Computed values

Crystal & Space group & Case & Functional & Remark & Result & experiment \\
\hline
L12 Pt3Sn & Pm-3m & - & PET-OMAD-S (machine-learned potential) & - & formation energy -0.4 eV/atom & formation enthalpy = -200 kJ/mol (give or take 0.022, at 298 K, by direct calorimetry) \\
half-Heusler DyPtBi & - & - & PBEsol & - & computed band gap E_g 0.0 eV & - \\
rhombohedral NbW2C2 (niobium tungsten carbide) & R-3m & - & r2SCAN & - & volumetric mass density 13.45 g/cm3; average distance from each atom to its closest neighbor 2.138 Å; cell parameter a 3.059 Å; cell length c 22.15 Å; mean bond length between the W site and its 3 nearest neighbours 2.115 Å & - \\
cubic Ta-Nb-Ru compound TaNb2Ru & F-43m & - & PET-OMat-S (machine-learned potential) & without LO-TO splitting & maximum zone-center phonon frequency (no LO-TO splitting) 230 1/cm & - \\
tetragonal Pt-Zn-Al compound PtZn2Al & P4/mmm & - & HSE06 & - & computed band gap E_g 0.0 eV & - \\
rhombohedral Cs-Be-Bi compound Cs4BeBi2 & R-3m & - & LAK & - & electron band mass 0.26 m_0 & - \\
tetragonal Pt-Li-Zn compound PtLiZn & I4mm & - & r2SCAN-L & - & V/N 14 Å^3/atom & - \\
orthorhombic CoNi3Si8 (cobalt nickel silicide) & Cmmm & - & SOGGA & - & formation energy -0.6 eV/atom & - \\
triclinic AlPTe3Se & P1 & - & r2SCAN & - & V/N 32 Å^3/atom & - \\
CaAgSiGe2 & I4mm & - & r2SCAN & - & ρ × λ parallel to the c axis 76.18 10⁻¹⁶ Ω m² & - \\
Mg2C & Fm-3m & +3% biaxial strain in the (001) plane & vdW-DF-cx & - & lowest Γ-point phonon frequency excluding acoustic modes (imaginary reported as negative) 334.6 1/cm & - \\
rhombohedral Cd4HgSe5 (cadmium mercury selenide) & R3m & - & PBEsol & - & Hill shear modulus 15.04 GPa; aggregate Young's modulus Y (VRH) 41.15 GPa; second-order elastic constant C11 77.06 GPa; second-order elastic constant C12 42.00 GPa; second-order elastic constant C13 37.02 GPa; second-order elastic constant C33 80.98 GPa & - \\
rhombohedral SrCO3 & R3m & -0.75% biaxial strain in the (11-20) plane & MS0 & - & energy difference ΔE with respect to the unstrained lattice 0.766 meV atom⁻¹; mean in-plane stress σ_∥ (positive = tensile) -0.863 GPa & - \\
tetragonal La-Co-Al compound LaCoAl5 & P4/mmm & - & AM05 & - & V/N 18 Å^3/atom & - \\
monoclinic Na2AcYTe4 (sodium actinium yttrium telluride) & P2/m & - & rVV10 & - & computed band gap E_g 1.4 eV & - \\
Fe5NiGa2 & I4/mmm & - & r2SCAN & - & net magnetic moment μ 1.6 μB per atom & - \\